Computed values

PET-OMat-S+D3(BJ) (machine-learned potential) predicts that Ga2Al2BP5 in R3m (-3% uniaxial strain along [11-20]) has a volume per atom of 18 Å3/atom.

DFT (PBEsol) predicts that D03 NiFe$_{3}$ has a volume per atom of 11 Å3/atom.

PET-OMAD-S (machine-learned potential) gives Mg$_{2}$AsI in R3m (-3% biaxial strain in the (0001) plane) a volume per atom of 30 Å3/atom.

In the lab, unstrained ZnSe (F-43m) shows a volume of 22.55 Å³/atom (diffraction). SevenNet-0 (machine-learned potential) predicts that 4H-zinc(II) selenide (+3.6% biaxial strain in the (0001) plane) has a volume per atom of 25 Å3/atom.